Simulation summary

Formula	Space group	System	Theory	Remark	Result	measured
tetragonal AlFeLa₂O₆	I4/m, No. 87	+3% biaxial strain in the (001) plane	HSE06	not the ground state	volume per atom 11.9 Å³/atom	-
trigonal thallium(I) selenide	P3̄m1, No. 164	on the lattice of In2Se	rSCAN	-	calculated band gap 0.00 eV	-
orthorhombic Zn₂CdS₂Se	C222, No. 21	+0.5% biaxial strain in the (001) plane	r2SCAN	without LO-TO splitting	maximum zone-center phonon frequency (no LO-TO splitting) 314 cm^-1	-
hexagonal CaHOBr	P6₃mc, No. 186	-	PBEsol	-	ε(0) 7.7	-
Na3MnH6	R-3	-	revTPSS	-	largest on-site spin moment 2.139 Bohr magnetons	-
tetragonal Ni₂Co	I4/mmm, No. 139	-1% biaxial strain in the (001) plane	PBEsol	-	total magnetic moment per atom 0.98 μB/atom	-
tetragonal Al₅PSb₄	I4̄, No. 82	+1.2% biaxial strain in the (001) plane	PBEsol	-	E(ε) − E(0) 2.037 meV atom⁻¹; average in-plane stress (tensile positive) 1.007 GPa	-
monoclinic SnPbBa₂Se₃S	Pm, No. 6	-	HSE06	-	volume per atom 32.3 Å³/atom	-
3R-tungsten disulfide	-	-	optB88-vdW	without LO-TO splitting	maximum zone-center phonon frequency (no LO-TO splitting) 424 cm^-1	WS2 (P63/mmc): highest zone-centre phonon = 438.3 cm⁻¹ (powder, 300 K, infrared reflectance)
In3Ga2P4Sb	R3m	-	PET-OMAD-S (machine-learned potential)	-	E_form -0.18 eV atom⁻¹	-
SnGeMo2O8	Imm2	-	HSE06	not the ground state	volume per atom 11.0 Å³/atom	-
hexagonal InNb₄C₂O	P6̄m2, No. 187	-	SevenNet-l3i5 (machine-learned potential)	-	volume per atom 14.1 Å³/atom	-
MgAu2ZnAl	P3m1	-	PBEsol	-	lowest optical phonon frequency at Γ (imaginary shown as negative) 71.59 cm^-1	-
K2MnCl5Br	I4mm	-	HSE06	-	calculated band gap 1.58 eV	-
ScZnGaAl	Pmmm	-	SevenNet-l3i5 (machine-learned potential)	without LO-TO splitting	maximum zone-center phonon frequency (no LO-TO splitting) 274 cm^-1	-
LiNbO2	P63/mmc	-3% uniaxial strain along [11-20]	MS0	-	volume per atom 9.3 Å³/atom	unstrained LiNbO2 (P63/mmc): volume = 9.66 Å³/atom (diffraction)
tetragonal Ni₅SiAs	P4/mmm, No. 123	-	r2SCAN	-	density ρ 8.128 g/cm^3; avg. NN distance rNN 2.368 Å; a-axis lattice constant 3.584 Å; unit-cell parameter c 6.307 Å; average distance from the Si site to its 12 nearest neighbors 2.465 Å	-
cubic MnTiBa₂O₆	Fm3̄m, No. 225	-	PET-OMat-S (machine-learned potential)	not the ground state	volume per atom 12.8 Å³/atom	-
tetragonal aluminum nitride	P4₂/mnm, No. 136	at 12 GPa	r2SCAN	-	a-axis lattice constant 5.169 Å; unit-cell parameter c 3.063 Å; density ρ 3.327 g/cm^3; avg. NN distance rNN 1.829 Å; minimum first-shell coordination distance d_min of Al 1.829 Å; longest Al–X distance (X = first-shell neighbor) 1.878 Å	AlN (phase not stated) at ambient pressure: density = 3.26 g/cm³ (298 K, hexagonal)
ScGa4N5	I-4m2	-	PET-OMat-S+D3(BJ) (machine-learned potential)	without LO-TO splitting	maximum zone-center phonon frequency (no LO-TO splitting) 714 cm^-1	-
LaCuTe	P4/nmm	on the lattice of LaAuTe	r²SCAN+SOC	-	calculated band gap 0.00 eV	-
monoclinic CuAuRb₂Se₂	C2/m, No. 12	-	r²SCAN+D3(BJ)-ATM	-	lowest optical phonon frequency at Γ (imaginary shown as negative) 25.64 cm^-1; orientationally averaged electronic relative permittivity εr,∞ 4.540; long-wavelength index of refraction (isotropic average) 2.131	-
Pd3PtAg2S6	P-3m1	at 16 GPa	PBEsol	-	volume per atom 15.3 Å³/atom	-
orthorhombic TaZrB₄	Immm, No. 71	-	r2SCAN	-	λep 0.407; electron MFP at 300 K 13.45 nm	-